- ordered In0.4Ga0.2Al0.4P (space group R3m), biaxial ε_∥ = +1%, (10-10) plane: DFT-PBEsol theoretical lowest direct bandgap 0.954 eV
- 21R-silicon carbide (space group R3m), biaxial ε_∥ = -0.8%, (10-10) plane: WC theoretical lowest direct bandgap 2.840 eV; vs experimental value: unstrained SiC (cubic, F-43m): smallest direct gap = 6.0 eV (300 K)
- WSTe (space group R3m): GW (G0W0@PBE) theoretical lowest direct bandgap 2.086 eV
- YInAlGaO6 (space group R3), (0001) in-plane biaxial strain of +1%, no out-of-plane cell relaxation: DFT-r2SCAN theoretical lowest direct bandgap 3.420 eV
- CsCdI2Br (space group Pmmm), uniaxial [010] strain of +2.4%: HSE06@PBE theoretical lowest direct bandgap 2.201 eV
- cubic perovskite barium zirconate: HSE06@PBE theoretical lowest direct bandgap 5.266 eV; vs experimental value: smallest direct gap = 4.86 eV (cubic perovskite, UV-visible transmittance)
- magnesite (magnesium carbonate) (space group R-3c): HSE06@PBE theoretical lowest direct bandgap 7.630 eV
- ordered W0.5Mo0.5SSe (space group Pm): rev-vdW-DF2 theoretical lowest direct bandgap 1.169 eV; vs experimental value: W0.5Mo0.5SSe (alloy, P63/mmc): optical gap = 1.74 eV (nanostructure, UV-Vis absorbance)
- Ga3Al3As5Sb (space group P3m1), +2% biaxial strain in the (0001) plane: DFT-HSE06 theoretical lowest direct bandgap 0.563 eV
- SnGeSi10 (space group Cm), biaxial ε_∥ = -2%, (100) plane: GLLB-SC theoretical lowest direct bandgap 1.117 eV
- Ag6STeI2 (space group C2), uniaxial [001] strain of -0.75%: PBE0@PBE theoretical lowest direct bandgap 2.057 eV
- ordered ZnSn0.5Si0.5O3 (space group R3): HSE06@PBE theoretical lowest direct bandgap 4.006 eV
- La2ScTaO7 (space group Cmmm): DFT-PBE theoretical lowest direct bandgap 2.801 eV
- K2Na2OI2 (space group I4/mmm): optB88-vdW theoretical lowest direct bandgap 1.457 eV
- GeBi2Te4, nanosheet: DFT-PBE theoretical lowest direct bandgap 1.172 eV
- LuAlZr2O7 (space group Imma): DFT-PBEsol theoretical lowest direct bandgap 1.060 eV
- InAlO3 (space group R3c), biaxial ε_∥ = +3%, (0001) plane: LAK theoretical lowest direct bandgap 2.778 eV
- CsPt2Se3 (space group R-3m), at 2 GPa: HSE06@PBE theoretical lowest direct bandgap 1.663 eV
- AgCd2InS4 (space group Pmn21), on the lattice of AgCd2GaS4: HSE06@PBE theoretical lowest direct bandgap 1.912 eV
- titanium dioxide (TiO2) (space group P4_2/nmc), same cell size and shape as HfO2: GW (G0W0@PBE) theoretical lowest direct bandgap 3.235 eV; vs experimental value: unstrained TiO2 (anatase, I41/amd): smallest direct gap = 3.5 eV
- ilmenite magnesium titanate: DFT-r2SCAN theoretical lowest direct bandgap 4.176 eV; vs experimental value: band gap = 3.7 eV (298 K)
- ordered W0.5Mo0.5S0.75Se1.25 (space group P3m1), biaxial ε_∥ = +1.5%, (0001) plane: GFN1-xTB (tight binding) theoretical lowest direct bandgap 0.652 eV
- Ge2CO6 (space group C2): PBE0@PBE theoretical lowest direct bandgap 6.121 eV
- titanium orthosilicate (TiSiO4) (space group C2): r²SCAN+rVV10 theoretical lowest direct bandgap 4.327 eV
- ordered Zr1.5Ti0.5O3Se (space group Pm), 3 GPa: RPBE theoretical lowest direct bandgap 1.174 eV
- V2RuNiSi2 (space group R3m): SCAN theoretical lowest direct bandgap 0.362 eV
- Mg3F2Br4 (space group I4/mmm): RPBE theoretical lowest direct bandgap 3.457 eV
- chalcopyrite MgSnAs2 (space group I-42d): r²SCAN+D3(BJ) theoretical lowest direct bandgap 1.059 eV
- SnWO5 (space group Pmn2_1), uniaxial [001] strain of -1.2%: DFT-PBEsol theoretical lowest direct bandgap 1.101 eV
- SnSi4C5 (space group P3m1), -3.6% biaxial strain in the (0001) plane: WC (remark: doubtful: the gap is so narrow that the bands may be crossed or inverted) theoretical lowest direct bandgap 1.778 eV
- ordered Mg0.4Hg0.6S0.8Se0.2 (space group R3m): mBJ theoretical lowest direct bandgap 1.346 eV
- ordered Sn0.5Ge0.5Se (space group Pmn2_1): DFT (LDA) theoretical lowest direct bandgap 0.742 eV